Q: What does PBEsol give for Mg4Pt2PdAg in R-3m, No. 166?
A: The V/N is 15.9 A^3/atom.

Task: estimate the PBEsol result for Sb4SSe5 in C2/m.
Answer: V/N 27.4 A^3/atom

Task: estimate the GFN1-xTB (tight binding) result for TaRu8 in I4/mmm, No. 139 (+1% uniaxial strain along [001]).
Answer: V/N 14.1 A^3/atom

Q: What does GAM give for Ti4C2AsSe in P-6m2, No. 187?
A: The V/N is 13.3 A^3/atom.

Task: estimate the EAM (force field) result for TiCu2Al in Fm-3m, No. 225.
Answer: V/N 14.5 A^3/atom
When it is measured, the volume is 13.66 Å³/atom (diffraction).

Task: estimate the PET-OMAD-S (machine-learned potential) result for WSiC2 in P63mc.
Answer: V/N 11.5 A^3/atom

Task: estimate the PBEsol result for Nb4Au3 in P6/mmm, No. 191.
Answer: V/N 17.4 A^3/atom

Task: estimate the r²SCAN+D3(BJ) result for C4H10N4O2 in P21/c, No. 14.
Answer: V/N 7.8 A^3/atom
When it is measured, the volume is 8.16 Å³/atom (173 K, diffraction).

Task: estimate the SevenNet-0 (machine-learned potential) result for ScGaB2O6 in R-3, No. 148.
Answer: V/N 9.6 A^3/atom

Q: What does r2SCAN give for Cs2Li4Ac2BiSb3 in Cm, No. 8?
A: The V/N is 34.4 A^3/atom.

Q: What does PBEsol give for OsSn2 in I4/mcm, No. 140?
A: The V/N is 19.5 A^3/atom.

Task: estimate the r²SCAN+D3(BJ) result for C10Br8 in P21/c, No. 14.
Answer: V/N 21.4 A^3/atom
Experiment gives C10Br8 (Pbcn) a volume of 20.44 Å³/atom (100 K, diffraction).

Q: What does PET-MAD-S 1.6 (machine-learned potential) give for Ca2TiRh3 in R-3m (+3.6% biaxial strain in the (11-20) plane)?
A: The V/N is 19.0 A^3/atom.

Task: estimate the SevenNet-0 (machine-learned potential) result for MnPt2Sb in I4/mmm, No. 139 (remark: doubtful: it relaxed to a cell whose proportions differ from the given one's by over 8%).
Answer: V/N 16.9 A^3/atom

Task: estimate the PET-OMat-S+D3(BJ) (machine-learned potential) result for In2B2Al3Sb7 in R3m, No. 160.
Answer: V/N 27.4 A^3/atom

Q: What does r²SCAN+D3(BJ) give for CH4N2Se in P21/c?
A: The V/N is 12.5 A^3/atom.